BaRuF6 (space group R-3m)
functional: DFT-PBEsol
volume: 14.4 Å³ per atom

CaS2 (space group I4/mcm)
functional: DFT-PBEsol
volume: 20.1 Å³ per atom

chalcopyrite CuInSe2, uniaxial strain ε = +0.8% along [110]
functional: DFT (r2SCAN)
volume: 24.6 Å³ per atom
measured: unstrained CuInSe2 (I-42d): volume = 24.24 Å³/atom (diffraction)

N4ScTi3 (space group Pm-3m, #221)
functional: OFR2
volume: 9.8 Å³ per atom

KNbO3 (space group P4mm, #99), uniaxial strain ε = -1% along [001]
functional: DFT (r2SCAN)
volume: 12.9 Å³ per atom
measured: unstrained KNbO3 (P4mm): volume = 12.98 Å³/atom (diffraction)

GaNbRhRu (space group F-43m, #216)
functional: HISS
volume: 14.4 Å³ per atom

AgBr6Cs2Lu (space group Fm-3m, #225)
functional: MACE-MPA-0 (machine-learned potential)
volume: 36.3 Å³ per atom

Ba2ScAlO5 (space group Imma)
functional: MACE-MPA-0 (machine-learned potential)
volume: 15.4 Å³ per atom

GePb2Sn2 (space group R-3m, #166)
functional: MS2
volume: 34.5 Å³ per atom

MgScCuSn (space group F-43m)
functional: hybrid DFT (HSE06)
volume: 19.4 Å³ per atom

Br2I2MoO (space group C2/m, #12), (001)-plane biaxial strain: -0.75%
functional: rVV10
volume: 27.9 Å³ per atom

AuInSe2 (space group P1, #1)
functional: DFT (LDA)
volume: 24.2 Å³ per atom

MgNa2PbSe4 (space group I-4, #82), pressure: 1 GPa
functional: hybrid DFT (HSE06)
volume: 29.1 Å³ per atom

Na2LiSb (space group F-43m)
functional: MACE-MPA-0 (machine-learned potential)
volume: 23.1 Å³ per atom

In3Al2N2P3 (space group R3m)
functional: DFT-PBEsol
volume: 19.1 Å³ per atom

HfNTa (space group Cmmm, #65)
functional: r2SCAN-L
volume: 14.4 Å³ per atom